compound & space group & system & theory & remark & calculated band-gap energy [eV] & observed \\
\hline
Al3P2As & P3m1 & at 2 gigapascals & MS2 & - & 1.67 & - \\
anatase-type SnO2 & I41/amd & - & HSE06 & - & 3.47 & SnO2 (rutile, P42/mnm): band gap = 3.8 eV (powder, UV-vis-NIR diffuse reflectance) \\
V5In & Cmmm & on the lattice of V5Al & TM & - & 0.00 & - \\
A15 Nb3Sn & Pm-3n & -2% uniaxial strain along [111] & sX-LDA & - & 0.00 & unstrained Nb3Sn (A15, Pm-3n): band gap = 0 eV (a metal, no gap) \\
Rb2SeCl4IBr & I4mm & (110) plane strained biaxially by +2.4%, remaining dimensions unchanged & r²SCANh & - & 2.55 & - \\
Pb2SrBaO6 & I-42m & - & r²SCAN50 & - & 3.34 & - \\
V7Ge & Pm-3 & - & HISS & - & 0.00 & - \\
YTiPt4Al2 & P-6m2 & on the lattice of YScPt4Al2 & WC & - & 0.00 & - \\
AlZn2Ca & R-3m & - & rev-vdW-DF2 & - & 0.00 & - \\
Au4PdCa & F-43m & - & HSE06 & - & 0.00 & - \\
Cs4PI & C2/m & - & HSE06 & - & 0.44 & - \\
Pt4LaBa & F-43m & cell parameters taken from CaLaPt4 & HSE03 & - & 0.00 & - \\
SnCuIrHf & I-4m2 & - & GGA-PBEsol & doubtful: the gap is so narrow that the bands may be crossed or inverted & 0.14 & - \\
TaHfC2 & R-3m & - & r²SCAN-L & - & 0.00 & - \\
Fe2ErSi2 & I4/mmm & under biaxial strain of +1% in the (001) plane & WC & - & 0.00 & - \\
YFe2Ga2C & P4/mmm & +3% biaxial strain in the (001) plane, other dimensions held & optB88-vdW & - & 0.00 & - \\